Simulation summary

LDA gives a free-standing 2D crystal of SrH2S2 (bilayer, 0° twist, H atop Sr) a binding energy of the two layers of 0.137 J/m².

PBEsol predicts that CrRuFeGa (F-43m, No. 216) has a net moment of 0.26 μB/atom.

PBEsol predicts that Bi2TaVO8 (P2/c, No. 13) (2/2 superlattice) (remark: doubtful) has a mean electron mass of 1.86 m_e.

vdW-DF3-opt1 gives φ-AgIn2 (I4/mcm, No. 140) a volume of 22.2 Å³/atom. Measurements on it find a volume of 22.17 Å³/atom (diffraction).